Calculated properties

PBE run on α-Ta, at 20 GPa finished: a = 3.221 Å, calculated density = 17.98 g/cm^3, ⟨d_NN⟩ = 2.790 Å, shortest Ta–neighbor distance in the first coordination shell = 2.790 Å, d_max from Ta to its first coordination shell = 2.790 Å, (V − V_0)/V_0 = -8.296 %; vs experimental value: Ta (bcc, Im-3m) at ambient pressure: a = 3.296 Å, density = 16.7 g/cm³ (293 K)
PBEsol run on ZnS (P63mc, #186), -0.75% uniaxial strain along [0001] finished: a = 3.795 Å, unit-cell parameter c = 49.14 Å, calculated density = 4.223 g/cm^3, ⟨d_NN⟩ = 2.314 Å, shortest Zn–neighbor distance in the first coordination shell = 2.313 Å, d_max from Zn to its first coordination shell = 2.320 Å; vs experimental value: unstrained ZnS (16-layer polytype, P63mc): a = 3.82, c = 50.08 Å (diffraction); unstrained ZnS (hexagonal, P63mc): density = 4.087 g/cm³ (298 K)